First-principles data

Ruddlesden-Popper SnBa2O4 in No. 139 by DFT-PBE => calculated smallest valence-to-conduction band gap at the same k-point 2.434 eV
Al5P3As2 in No. 44 by PBE+D3 => calculated smallest valence-to-conduction band gap at the same k-point 1.357 eV
ZrSe2 in No. 29, (100) slab, film 10.0 angstroms in thickness by HSE06@PBE => calculated smallest valence-to-conduction band gap at the same k-point 1.861 eV; vs measured: bulk ZrSe2 (P-3m1): smallest direct gap 1.61 eV
Al4GeO8 in No. 12, (001) slab, film 15.1 angstroms in thickness by HSE06@PBE => calculated smallest valence-to-conduction band gap at the same k-point 3.947 eV
scheelite SrWO4 in I41/a, (001) surface, 5.9 Å film by DFT-r2SCAN => calculated smallest valence-to-conduction band gap at the same k-point 4.932 eV
Ge2TeSe in No. 26 by GLLB-SC => calculated smallest valence-to-conduction band gap at the same k-point 0.839 eV
Zn3HgMgS5 in No. 160, (11-20) slab, film 3.9 angstroms in thickness by DFT-PBEsol => calculated smallest valence-to-conduction band gap at the same k-point 2.397 eV
Al2GaP3 in No. 119, (100) slab, film 7.8 angstroms in thickness by r²SCAN+D3(BJ) => calculated smallest valence-to-conduction band gap at the same k-point 2.066 eV
Zn4Se2TeS in No. 121 by HSE06@PBE => calculated smallest valence-to-conduction band gap at the same k-point 2.284 eV
In3P2Sb in I-4m2, (100) surface, 6.5 Å film by DFT-HSE06 => calculated smallest valence-to-conduction band gap at the same k-point 1.320 eV
ZnO, (10-10) slab, film 5.7 angstroms in thickness by HSE06@PBE => calculated smallest valence-to-conduction band gap at the same k-point 2.994 eV; vs measured: bulk ZnO (P63mc): band gap 3.4 eV
rock-salt BaSe in No. 225 by PBE0@PBE => calculated smallest valence-to-conduction band gap at the same k-point 3.772 eV; vs measured: smallest direct gap 3.66 eV (NaCl structure, 2 K, at X)